Formula, Symmetry, Case, Functional, Remark, Result, experimental value
RuCo₂NiAl₄, #123, biaxially strained by +2.4% in the (100) plane, GGA-PBEsol, -, calculated E_gap 0.00 eV, -
IrCu₄Ag, #156, -, HSE06, -, DOS near EF (about ±0.2 eV) 0.372 states/eV per atom, -
Ta₂IrAl₃, #194, -, LDA, doubtful: it includes the strain energy of another functional's geometry, formation energy from the elements -0.56 eV atom⁻¹, -
V₃SnO₈, #3, -, rSCAN, -, calculated E_gap 0.00 eV, -
Ba4RuAu, C2/m, -, r²SCAN, -, avg. NN distance at the Ru site (6 neighbors) 3.038 Å, -
Li₂GeSe₃, #8, -, GGA-PBEsol, -, Voigt-Reuss-Hill Poisson ratio ν_VRH 0.366; longitudinal acoustic velocity (polycrystalline average) 2.860 km s⁻¹; shear sound speed (polycrystalline) 1.313 km s⁻¹; Debye temperature (elastic) 154.4 K, -
UCu₂Si₂, #139, -, GGA-PBEsol, -, volume per atom 15.1 Å³ per atom, volume 15.75 Å³/atom (diffraction)
AgZnPO₄, #82, -, HSE06, -, calculated E_gap 3.53 eV, -
Pt₂CoPdNi₄Si₄, #38, biaxially strained by -1% in the (001) plane, SOGGA11, -, DOS near EF (about ±0.4 eV) 0.418 states/eV per atom; E_strained − E_unstrained 2.421 meV/atom; average of the two in-plane principal stresses (tension taken as positive) -2.790 GPa, -
elpasolite Cs₂AgBiCl₆, -, biaxially strained by -2.25% in the (001) plane, LDA, -, calculated E_gap 1.50 eV, "unstrained Cs2AgBiCl6 (elpasolite (double perovskite), Fm-3m): band gap 2.77 eV (powder, indirect)"
CaWSe₄, #13, -, PET-MAD-S 1.6 (machine-learned potential), -, bulk modulus B0 47 GPa, -
Y₃FeGa₅, #189, -, HSE06, doubtful, volume per atom 19.9 Å³ per atom, -